DFT results

According to GW (G0W0 from r²SCAN), Li3VO4 (space group I-43m) has a calculated bandgap energy of 4.71 eV. Measurements on Li3VO4 (Pmn21) find an optical gap of 3.87 eV (single crystal, UV-visible transmission edge).
According to BLYP, Y5Sn3N8 (space group R-3m) has a calculated bandgap energy of 0.00 eV.
According to HSE12, Ga4NP2As (space group Cm) (-3% uniaxial strain along [001]) has a calculated bandgap energy of 0.91 eV.
At the HISS+SOC level, Cs2WCl4I2 (space group I4/mmm) (remark: doubtful) shows a calculated bandgap energy of 1.78 eV.
According to DFT-HSE06, HfMnRhGe (space group F-43m) has a calculated bandgap energy of 0.91 eV.
According to r²SCAN+D3(BJ), Sc4SSe3Te2 (space group R3m) has a calculated bandgap energy of 0.83 eV.
At the DFT-HSE06 level, Nb3MoCu2Al6 (space group P3m1) shows a calculated bandgap energy of 0.00 eV.
At the r²SCAN+D4 level, alpha-tetrathiafulvalene (C6H4S4) shows a calculated bandgap energy of 1.44 eV.
According to TASK, Rb2TeBr2Cl2I2 (space group C2/m) (-1.5% uniaxial strain along [010]) has a calculated bandgap energy of 2.62 eV.
At the GFN1-xTB (tight binding) level, Ge4SiC (space group P3m1) shows a calculated bandgap energy of 0.00 eV.
At the MS-B86bl level, Ta11NbCr4 (space group Pm-3m) (ε_[111] = +1%, uniaxial) shows a calculated bandgap energy of 0.00 eV.
At the sX-LDA level, BaTeCl (space group C2/m) shows a calculated bandgap energy of 1.93 eV.
At the GAM level, Co4CuSe8 (space group F-43m) (-0.5% biaxial strain in the (111) plane) shows a calculated bandgap energy of 0.00 eV.
At the HSE06+D3(BJ) level, AsP3 (space group R3m) (-0.75% biaxial strain in the (0001) plane) shows a calculated bandgap energy of 0.00 eV.
At the evGW0@r²SCAN level, LiIn5S4Se4 (space group P-42m) (ε_[110] = -2%, uniaxial) shows a calculated bandgap energy of 2.33 eV.
At the r²SCAN+SOC level, Nb4Co3Ni3Cu2 (space group Pm) (+1.6% biaxial strain in the (001) plane) shows a calculated bandgap energy of 0.00 eV.
According to DFT-HSE06, Ba3SiS4O (space group R3m) (at 2 GPa) has a calculated bandgap energy of 3.86 eV.
At the rVV10 level, C6H11AuCl2S3 (space group P212121) (+2% [001] uniaxial strain, lateral dimensions fixed) shows a calculated bandgap energy of 2.96 eV.
According to DFT-HSE06, PdPt5Ge3 (space group Amm2) has a calculated bandgap energy of 0.00 eV.
At the DFT-PBEsol level, Cr7Ge (space group Pm-3) (+2% biaxial strain in the (111) plane) shows a calculated bandgap energy of 0.00 eV.
According to HISS, HfZrNi4 (space group P-3m1) has a calculated bandgap energy of 0.00 eV.
According to SCAN+rVV10, Ca2ScCu4Ge3 (space group P-4m2) has a calculated bandgap energy of 0.00 eV.
According to DFT-PBEsol, V4AlGa (space group Cmmm) has a calculated bandgap energy of 0.00 eV.
At the HSE06+D3 level, CCl3F3Ge (space group C2/m) (+3% uniaxial strain along [100]) shows a calculated bandgap energy of 6.48 eV.